Calculated properties

Formula & Space group & System & Method & Remark & Result & measured \\
\hline
IrPt & R-3m & -1.5% biaxial strain in the (10-10) plane & DFT-LDA & - & D(E) averaged from about 0.2 eV below to about 0.2 eV above EF 1.187 states/eV per atom; mean magnitude of the group velocity on the Fermi surface 5.298 10⁵ m/s; strain energy Es 11.08 meV/atom; average in-plane stress (tensile positive) -8.909 GPa & - \\
Ti3Pd5 & P4/mmm & - & PET-OMat-S (machine-learned potential) & - & ΔHf -0.63 eV/atom & - \\
FeCoPt & P3m1 & - & r²SCAN & doubtful: it includes the strain energy of another functional's geometry & ΔHf -0.06 eV/atom & - \\
AlTaO4 & I-4m2 & - & GGA-PBE & without LO-TO splitting & highest optical phonon frequency at Γ 710 1/cm & - \\
VTiSi2 & Pmmm & - & LAK & - & theoretical VBM–CBM gap 0.00 eV & - \\
B12GeC2 & Cm & - & GLLB-SC & - & theoretical direct gap Eg,dir 3.618 eV & - \\
RuNiAl2 & P4/mmm & -3% biaxial strain in the (001) plane & GGA-PBE & - & D(E) averaged from about 0.2 eV below to about 0.2 eV above EF 0.353 states/eV per atom; mean magnitude of the group velocity on the Fermi surface 5.403 10⁵ m/s; strain energy Es 24.10 meV/atom; average in-plane stress (tensile positive) -10.21 GPa & - \\
Cd8SSe7 & Pm & +3% shear strain between [100] and [010] & DFT-LDA & - & theoretical VBM–CBM gap 0.47 eV & - \\
Ge3N4 & I-43d & - & revPBE+D3(BJ) & - & average volume per atom 11.5 A^3/atom & - \\
Cd3Zn3S5Se & Cm & +0.5% biaxial strain in the (001) plane & optB88-vdW & - & theoretical VBM–CBM gap 1.46 eV & - \\
KYO2 & R-3m & on the lattice of KBiO2 & GGA-PBE & doubtful & mh* (harmonic average over directions) 1.068 m_e & - \\
HgMnSTe & P4/mmm & at 1.5 GPa & GGA-PBE & - & unit-cell edge length a 4.012 angstrom; lattice constant c 5.801 angstrom; calculated density 7.383 g/cm³; mean distance to the closest neighbouring atom 2.837 angstrom & - \\
ordered Ga0.5Al0.5N & P3m1 & +2% biaxial strain in the (0001) plane & GGA-PBE & - & average volume per atom 11.6 A^3/atom & - \\
cubic CsPbF3 & Pm-3m & - & CHGNet 0.3.0+D3(BJ) (machine-learned potential) & without LO-TO splitting & highest optical phonon frequency at Γ 211 1/cm & - \\
Li2FeP2S6 & P312 & +1.5% biaxial strain in the (0001) plane & GGA-PBEsol & - & unit-cell edge length a 6.032 angstrom; lattice constant c 6.428 angstrom; calculated density 2.656 g/cm³; mean distance to the closest neighbouring atom 2.200 angstrom; smallest first-neighbour distance of lithium 2.620 angstrom; maximum first-shell bond length around lithium 2.673 angstrom & - \\
h-BN & P63/mmc & - & r²SCAN+rVV10 & - & average volume per atom 8.9 A^3/atom & volume 9.04 Å³/atom (diffraction) \\
YGa2N3 & P3m1 & - & GGA-PBE & - & average volume per atom 13.9 A^3/atom & - \\
TiTaC2 & Pmmn & +4.5% shear strain between [001] and [100] & GGA-PBEsol & - & lowest optical-branch frequency at the BZ center (negative for an imaginary mode) 122.0 1/cm & - \\
ordered Ge0.625Si0.375 & P3m1 & at 6 GPa & GGA-PBEsol & without LO-TO splitting & highest optical phonon frequency at Γ 500 1/cm & - \\
BaCaF4 & R-3m & - & r²SCAN & - & ΔHf -4.15 eV/atom & - \\
Hf3Si3N8 & R3 & - & GGA-PBEsol & - & elastic tensor component C13 85.66 GPa; elastic tensor component C33 373.0 GPa; elastic tensor component C44 72.79 GPa; Poisson's ratio from the Hill-averaged bulk and shear moduli 0.295; polycrystalline longitudinal sound velocity 5.884 km/s; transverse elastic wave velocity in the polycrystal 3.174 km/s & - \\
Al4In7GaN12 & P3m1 & - & revPBE & - & mh* (harmonic average over directions) 0.238 m_e & - \\
V2Ta3C5 & C2/m & - & LDA (VWN) & - & D(E) averaged from about 0.2 eV below to about 0.2 eV above EF 0.483 states/eV per atom & - \\
ordered W0.5Mo0.5Te2 & P-6m2 & - & DFT-LDA & doubtful & mh* (harmonic average over directions) 0.541 m_e & - \\
ordered Cd0.25Zn0.75Te & Amm2 & +2.4% uniaxial strain along [001] & GGA-PBE & - & unit-cell edge length a 4.395 angstrom; unit-cell parameter b 8.804 angstrom; lattice constant c 12.87 angstrom; calculated density 5.463 g/cm³; mean distance to the closest neighbouring atom 2.699 angstrom; smallest first-neighbour distance of zinc 2.662 angstrom & - \\
BiAlO3 & P63/mmc & on the lattice of LuAlO3 & r²SCAN & - & mean distance to the closest neighbouring atom 1.880 angstrom; average of the 6 shortest interatomic distances from the Bi site 2.253 angstrom & - \\
In2Ga3AsN6 & P3m1 & - & GFN1-xTB (tight binding) & - & average volume per atom 14.8 A^3/atom & - \\
AgGa & Cmmm & - & GGA-PBE & - & D(E) averaged from about 0.2 eV below to about 0.2 eV above EF 0.310 states/eV per atom; mean magnitude of the group velocity on the Fermi surface 11.14 10⁵ m/s & - \\
Mn3Ni3AsP2 & P-6 & +1.2% biaxial strain in the (0001) plane & GGA-PBEsol & - & D(E) averaged from about 0.2 eV below to about 0.2 eV above EF 0.675 states/eV per atom; electron spin polarization in an energy window around EF -60.66 %; largest local spin magnetic moment μ_spin 2.295 μB; strain energy Es 2.909 meV/atom; average in-plane stress (tensile positive) 3.303 GPa & - \\
RhNiCu & P3m1 & - & SevenNet-0 (machine-learned potential) & - & compression modulus 196 GPa & - \\
MgHgZn2S4 & P3m1 & +1.2% biaxial strain in the (0001) plane & GGA-PBE & - & average volume per atom 22.9 A^3/atom & - \\
ordered AlP0.5As0.5 & P3m1 & - & GGA-PBE & without LO-TO splitting & highest optical phonon frequency at Γ 404 1/cm & - \\